Calculated properties

Compound & Symmetry & Case & Functional & Result & expt. \\
\hline
ilmenite iron(II) titanate & - & - & r²SCAN & calculated minimum direct band gap 0.20 eV & - \\
B27-titanium monoboride & - & - & BEEF-vdW & cell parameter a 6.108 angstrom; b 3.051 angstrom; lattice constant c 4.559 angstrom & a = 6.14, c = 4.57 Å (polycrystal, Debye-Scherrer X-ray powder diffraction, on the paper's own axes) \\
rutile-type osmium dioxide & - & - & vdW-DF-cx & net magnetic moment μ 0.00 μB/atom & - \\
spinel CdYb2S4 & - & - & GGA-PBE & volume 25.1 Å^3/atom & volume 24.24 Å³/atom (diffraction) \\
indium phosphide & - & structure relaxed with r2SCAN+rVV10 & r²SCANh & calculated energy gap 1.55 eV & band gap 1.35 eV (sphalerite, at Γ) \\
rock-salt sodium fluoride & Fm-3m & - & OFR2 & second-order elastic constant C33 119 GPa; second-order elastic constant C44 28.8 GPa; second-order elastic constant C66 28.8 GPa & C44 28 GPa (villiaumite, single crystal, 298 K) \\
sodium chloride & - & - & LDA & calculated energy gap 5.08 eV & band gap 8.8 eV (cubic) \\
hexagonal InSc3 & P63/mmc & - & vdW-DF3-opt2 & volume 22.5 Å^3/atom & volume 23.13 Å³/atom (diffraction) \\
Cr3Si & Pm-3n & - & r²SCANh & volume 14.2 Å^3/atom & volume 11.81 Å³/atom (diffraction) \\
orthorhombic silicon disulfide & Ibam & - & HSEsol & volume 26.6 Å^3/atom & volume 24.65 Å³/atom (diffraction) \\
CuBaSeF & P4/nmm & - & r²SCANh & volume 20.4 Å^3/atom & - \\
lithium trihydrogen selenite & Pc & - & r²SCANh & volume 10.7 Å^3/atom & volume 10.77 Å³/atom (diffraction) \\